First-principles data

[DD-RSH-CAM+SOC] tetragonal GaCd2AgS4 (I-42m), Hg_Cd center, 1 out of 8: calculated widest gap near the Fermi level = 2.472 eV, calculated gap between filled and empty levels = 2.472 eV; vs observed: undoped GaCd2AgS4 (Pmn21): band gap = 2.28 eV (single crystal, 297 K, optical absorption edge)
[r²SCAN] monoclinic AgCaO2 (C2/m): bulk modulus = 107 GPa
[MACE-MPA-0 (machine-learned potential)] Y2Pd6In (P-3m1): elastic constant C44 = 9.48 GPa, Poisson's ratio (Hill average) = 0.411
[HSE12s] (10-10) rhombohedral ZnPt2RhSc4 surface (R-3m), thickness t = 6.6 Å: density of states within about 0.2 eV of the Fermi level = 0.541 states/eV per atom
[SevenNet-l3i5 (machine-learned potential)] (10-10) rhombohedral Cu2NiPd surface (R-3m), thickness t = 6.7 Å: surface energy = 1.5 J/m2
[SOGGA] orthorhombic Cu3Ba2O4Br2 (Fmmm): density of states within about 0.4 eV of the Fermi level = 0.248 states/eV per atom, spin polarisation near the Fermi level = 19.07 %, largest spin moment on one atom = 0.366 μB
[r²SCAN] (110) cubic VCo surface (Pm-3m), thickness t = 12.1 Å (remark: doubtful): surface energy = 2.8 J/m2
[WC] triclinic Al2GaN2P (P1), Sc_Al center (site 3 of 4), 1 out of 8 (remark: doubtful: it includes the strain energy of another functional's geometry): substitution energy = -1.5 eV
[GGA-PBEsol] rhombohedral Al4AuCaGe2 (R-3m), In_Al center (next to 1 Au and 3 Ge), 1 out of 16: density of states within about 0.4 eV of the Fermi level = 0.204 states/eV per atom
[r²SCAN] tetragonal Au2ThSi2 (I4/mmm): energy of formation = -0.6 eV/atom
[SOGGA] orthorhombic Hf2CuLaN4 (Cmcm) (remark: doubtful: the gap is so narrow that the bands may be crossed or inverted): calculated band gap = 0.1 eV
[SevenNet-l3i5 (machine-learned potential)] cubic InAgLaSr (F-43m): volume = 31 Å³/atom